First-principles data

* B2 TiRh in No. 221: DFT-PBEsol mass per unit volume 8.600 g/cm^3, average nearest-neighbor distance 2.664 Å, unit-cell edge length a 3.076 Å, Ti-site bond length averaged over the 8 nearest neighbours 2.664 Å [expt.: a = 3.126 Å (CsCl type, 1273 K, X-ray diffraction); TiRh (phase not stated): density 8.31 g/cm³]
* Bi₂Pd in No. 139: DFT-PBEsol mass per unit volume 12.05 g/cm^3, average nearest-neighbor distance 2.954 Å, unit-cell edge length a 3.364 Å, c-axis length 12.77 Å, Bi-site bond length averaged over the 14 nearest neighbours 3.455 Å [expt.: density 11.87 g/cm³ (β, X-ray density), a = 3.37, c = 12.96 Å (powder X-ray diffraction)]
* In₄C₃N in No. 221: DFT-PBEsol mass per unit volume 7.952 g/cm^3, average nearest-neighbor distance 2.369 Å, unit-cell edge length a 4.738 Å, In-site bond length averaged over the 6 nearest neighbours 2.369 Å
* MoReS₂Se₂ in No. 156: rev-vdW-DF2 mass per unit volume 7.408 g/cm^3, average nearest-neighbor distance 2.449 Å, unit-cell edge length a 3.207 Å, c-axis length 12.69 Å, Mo-site bond length averaged over the 6 nearest neighbours 2.471 Å
* PbSiO₄ in No. 65: DFT-PBEsol (remark: doubtful) mass per unit volume 7.654 g/cm^3
* ordered ZrGe₀.₅Si₀.₅O₄ in No. 82: DFT-PBE mass per unit volume 5.459 g/cm^3, average nearest-neighbor distance 1.801 Å, unit-cell edge length a 4.844 Å, c-axis length 10.66 Å, Zr-site bond length averaged over the 8 nearest neighbours 2.226 Å
* Mo₂NbGe₆ in No. 21: DFT-PBE mass per unit volume 8.460 g/cm^3, average nearest-neighbor distance 2.655 Å, unit-cell edge length a 4.926 Å, unit-cell edge length b 8.481 Å, c-axis length 6.771 Å, Mo-site bond length averaged over the 10 nearest neighbours 2.765 Å
* B20 CoSi, (001) biaxial strain, ε = +1%: DFT-PBEsol mass per unit volume 6.708 g/cm^3, average nearest-neighbor distance 2.310 Å, minimum distance from Si to its nearest neighbors 2.310 Å, longest Si bond length in the first coordination shell 2.749 Å, out-of-plane strain ε_⊥ for the (001) orientation -0.760 % [expt.: unstrained CoSi (B20, P213): density 6.5 g/cm³]